First-principles data

Compound; Symmetry; Case; Functional; Remark; Result; experimental value
CdZnW2O8; P2; -1.5% strain applied along the [010] axis; DFT (LDA); doubtful; electron effective mass m* 2.17 m_0; -
Ti3Pt3GeSi2; P-62m; (0001)-plane biaxial strain: +2%, cell clamped out of plane; DFT-r2SCAN; -; "average nearest-neighbor distance 2.539 Å; shortest center-to-vertex distance in the Ge coordination polyhedron 2.614 Å; distance from germanium to the furthest atom in its first coordination sphere 2.727 Å"; -
Ag2HgSi; F-43m; -; DFT-PBEsol; -; "density 10.34 g/cm^3; average nearest-neighbor distance 2.851 Å; a 6.585 Å; average distance from the Si site to its 8 nearest neighbors 2.851 Å"; -
TaVO5; I4mm; pressurized to 10 GPa; DFT-PBEsol; -; "a 5.059 Å; unit-cell edge length c 8.680 Å; density 4.662 g/cm^3; average nearest-neighbor distance 1.760 Å; shortest center-to-vertex distance in the V coordination polyhedron 1.705 Å; distance from vanadium to the furthest atom in its first coordination sphere 1.770 Å"; -
zinc-blende ZnS; -; +1.5% [001]/[110] shear strain; DFT-HSE06; -; calculated direct band gap 3.421 eV; unstrained ZnS (sphalerite, F-43m): band gap 3.6 eV (at Γ)
SnGeSi2O8; C2; +1.6% uniaxial strain along [100]; r2SCAN+rVV10; -; electron effective mass m* 0.54 m_0; -
NbTiMoN3; Amm2; (001) in-plane biaxial strain of +1.6%; DFT-r2SCAN; -; "DOS within ~0.2 eV of EF 0.090 states/eV per atom; elastic strain energy 11.94 meV per atom; mean biaxial stress (tension positive) 11.79 GPa"; -
InGaO3; R32; -; r2SCAN+SOC; -; average volume per atom 11 A^3/atom; InGaO3 (P63/mmc): volume 11.42 Å³/atom (diffraction)
WMoSe2Te2; P-6m2; +1.5% strain applied along the [1-100] axis; rVV10; -; lowest zone-center optical phonon frequency (negative if imaginary) 21.18 cm^-1; -
ordered SnS1.6Se0.4; P3m1; -; HSE06@PBE; -; calculated energy band gap 1.4 eV; SnS1.6Se0.4 (alloy, P-3m1): band gap 1.9 eV (300 K, piezoreflectance)
Cr2OSI2; Pmm2; -; B3LYP; -; calculated energy band gap 1.9 eV; -
ordered Si1.5Ge0.5C; I-4m2; (001) in-plane biaxial strain of -4.5%; DFT-PBE; -; DOS within ~0.2 eV of EF 0.288 states/eV per atom; -
EuPr2Se4; I-42d; -; PBE+U; -; E_f -2.2 eV atom⁻¹; -
ordered Ga0.25Al0.75N; P-43m; (001) in-plane biaxial strain of -1%; DFT-PBEsol; without LO-TO splitting; ω_max(Γ) 714 cm^-1; -
Mn2NiAuSb2; R3m; -; PET-OMat-S (machine-learned potential); -; single-crystal elastic constant C44 29.17 GPa; -
InN (indium(III) nitride); P63/mmc; -; DFT-HSE06; doubtful: it includes the strain energy of another functional's geometry; energy relative to wurtzite 399.2 meV per atom; -
HfVSe4; Cmmm; +3% strain applied along the [100] axis; DFT-PBEsol; -; calculated energy band gap 0.0 eV; -
δ-niobium mononitride; -; pressurized to 3 GPa; DFT-PBEsol; without LO-TO splitting; ω_max(Γ) 419 cm^-1; -
PtAl; Pm-3m; keeping the CoAl lattice; EAM (force field); without LO-TO splitting; ω_max(Γ) 277 cm^-1; -
ordered AlSe0.75S0.25; P3m1; -; DFT (LDA); -; harmonic mean of the directional hole effective masses 0.408 m_0; -
ordered Sc0.75In0.25N; C2/m; -; DFT-PBEsol; -; average volume per atom 11 A^3/atom; -
Ti3C2Ge; P63/mmc; (0001) in-plane biaxial strain of +1.5%; DFT-PBEsol; -; lowest zone-center optical phonon frequency (negative if imaginary) 84.68 cm^-1; -
AgCu2In; F-43m; -; DFT-PBEsol; -; E_f 0.1 eV atom⁻¹; -
ordered InP0.8As0.2; I-4; -; DFT-r2SCAN; -; lowest zone-center optical phonon frequency (negative if imaginary) 71.08 cm^-1; -